1. CdBeS₂ in Pna2₁, orthorhombic: HSE06 hybrid DFT computed Eg (direct) 3.63 eV, computed fundamental gap including spin–orbit effects 3.62 eV
2. rhombohedral germanium(II) selenide: r2SCAN+rVV10 computed Eg (direct) 0.52 eV [experimental value: GeSe (orthorhombic layered, Pnma): smallest direct gap = 1.21 eV (300 K, photoreflectance)]
3. AgAsS2 in R-3: HSE06 hybrid DFT computed Eg (direct) 2.33 eV [experimental value: AgAsS2 (phase not stated): smallest direct gap = 2.14 eV (293 K, photoconductivity spectral maximum)]
4. Cs₆MgTe₄ in P6₃mc, hexagonal: HSE06 hybrid DFT computed Eg (direct) 2.45 eV